Simulation summary

CKO2(010) slab (space group Pbam), 11.1 Å film
functional: DFT-PBE
work function Φ: 3.90 eV

AlIn2NSb2(100) slab (space group I-4m2), 8.2 Å film
functional: DFT-PBEsol
work function Φ: 4.30 eV

PtCuSn2 (space group Pnnm), (010) surface, 7.0 Å film
functional: DFT-PBE
work function Φ: 4.10 eV

rock-salt CZr(001) slab (space group Fm-3m), 14.0 Å film
functional: DFT-PBEsol
remark: doubtful
work function Φ: 4.10 eV
lab value: CZr (Fm-3m): work function 3.8 eV

CHf(11-20) slab (space group P63mc), 9.5 Å film
functional: DFT-PBEsol
work function Φ: 3.22 eV
lab value: CHf (Fm-3m): work function 3.47 eV (298 K)

CoNiSi4(100) slab (space group C2/m), 12.4 Å film
functional: DFT-PBE
work function Φ: 4.93 eV

MoSTe (space group P63mc), sheet, 2 layers
functional: PBE+D3(BJ)
remark: doubtful
work function Φ: 3.28 eV

Sn(111) slab (space group Fm-3m), 8.4 Å film
functional: DFT-PBE
work function Φ: 3.63 eV
lab value: Sn (phase not stated): work function 4.42 eV (polycrystal, not well substantiated, contact potential difference)

CdO (space group Fm-3m), (110) surface, 15.2 Å film
functional: DFT-PBEsol
work function Φ: 5.03 eV

Au(111) slab (space group Im-3m), 16.2 Å film
functional: PBE+D3(BJ)
work function Φ: 5.01 eV
lab value: Au (Fm-3m): work function 5.33 eV (single crystal, (111) face, recommended from several methods)

AuCuSn2(010) slab (space group Pnnm), 14.4 Å film
functional: WC
work function Φ: 4.22 eV

IrMn3, (0001) film, about 8 Å thick
functional: DFT-r2SCAN
work function Φ: 4.99 eV

1T-S2Ta (space group P-3m1), sheet, 2 layers
functional: rVV10
work function Φ: 5.22 eV
lab value: S2Ta (P-3m1): work function 5.2 eV

delta-Al3Ni2(0001) slab, 14.8 Å film
functional: DFT-PBE
work function Φ: 4.34 eV

D022 NbPd3(100) slab, 5.8 Å film
functional: DFT-PBE
work function Φ: 4.47 eV

Hf2S3Te3, sheet, under +1% of biaxial strain in its plane
functional: DFT-PBEsol
work function Φ: 4.79 eV

AlIrMnTa(110) slab (space group F-43m), 8.5 Å film
functional: DFT-PBE
remark: doubtful
work function Φ: 4.61 eV

MoS2, Ta replacing Mo in a sheet, 1 in 12
functional: DFT-PBE
work function Φ: 5.88 eV

B1 CGe(001) slab, 10.9 Å film
functional: DFT-PBEsol
work function Φ: 4.59 eV

Au3Bi(100) slab (space group Pmmn), 9.1 Å film
functional: DFT-PBE
work function Φ: 4.61 eV

AsNb2P(010) slab (space group Imm2), 6.9 Å film
functional: DFT-PBEsol
work function Φ: 4.67 eV

CoLa2Ni(11-20) slab (space group R3m), 6.0 Å film
functional: DFT-PBEsol
remark: doubtful: the cell's symmetry or starting geometry may have kept it from a lower structure
work function Φ: 2.45 eV

Ag2Al2Cu(001) slab (space group Immm), 13.6 Å film
functional: revPBE+D3(BJ)
work function Φ: 4.13 eV

Cu2Zn(100) slab (space group C2/m), 15.7 Å film
functional: DFT (LDA)
work function Φ: 4.51 eV

F4FeMg, (100) film, about 10 Å thick ({110} on the underlying tetragonal axes), with Cl for the outermost F
functional: DFT-PBEsol
work function Φ: 6.08 eV

Cu, (111) film, about 10 Å thick
functional: DFT (LDA)
work function Φ: 5.09 eV

Te2W (space group Pmn21), sheet, 2 layers
functional: DFT (LDA)
work function Φ: 4.66 eV
lab value: Te2W (Pmn21): work function 4.9 eV ((001) face, laser ARPES)

Ge2Ni2Sr(100) slab (space group I4/mmm), 4.2 Å film
functional: DFT-PBEsol
work function Φ: 3.71 eV

Pb2SSe(11-20) slab (space group R-3m), 6.4 Å film
functional: DFT-PBEsol
remark: doubtful: the cell's symmetry or starting geometry may have kept it from a lower structure
work function Φ: 4.37 eV

GeS, Al substituting for Ge in a sheet, 1 in 16
functional: DFT-PBE
work function Φ: 3.69 eV

V2RuCoGe2 (space group Pmn21), (100) surface, 5.7 Å film
functional: DFT-PBEsol
work function Φ: 4.56 eV

O2Si, (110) film, about 12 Å thick, with Se for the outermost O
functional: DFT-r2SCAN
work function Φ: 3.26 eV